Computed values

Calculations on YGa2 (P6/mmm) (+1.2% biaxial strain in the (0001) plane) with DFT-PBEsol yield a volume of 20.5 Å3/atom. When unstrained YGa2 (P6/mmm) is measured, the volume is 21.10 Å³/atom (diffraction).
With PET-OMAD-S (machine-learned potential), we obtain for 6H-silicon carbide (+1.6% [0001] uniaxial strain) a volume of 10.5 Å3/atom. Experiment gives unstrained SiC (6-layer polytype, P63mc) a volume of 10.36 Å³/atom (diffraction).
With PET-OMAD-S (machine-learned potential), we obtain for Pd (Fm-3m) (at 2 GPa) a volume of 14.4 Å3/atom. In the lab, Pd (Fm-3m) at ambient pressure shows a volume of 14.71 Å³/atom (diffraction).
With DFT-PBE, we obtain for the Ag-Au-Sn compound AgAuSn (I4/mmm, #139) a volume of 20.8 Å3/atom.
With DFT-PBEsol, we obtain for ringwoodite (magnesium orthosilicate) a volume of 9.4 Å3/atom. Measurements on it find a volume of 9.36 Å³/atom (diffraction).
Calculations on rutile-type silicon dioxide (-2.4% [110] uniaxial strain) with PET-OMAD-S (machine-learned potential) yield a volume of 7.7 Å3/atom. Experimentally, unstrained SiO2 (P42/mnm) has a volume of 7.75 Å³/atom (diffraction).
With optB88-vdW, we obtain for Pd2CuSb (palladium copper antimonide) (P3m1, #156) a volume of 17.5 Å3/atom.
Calculations on 2H-Si0.5Ge0.5 with SevenNet-l3i5 (machine-learned potential) yield a volume of 21.9 Å3/atom.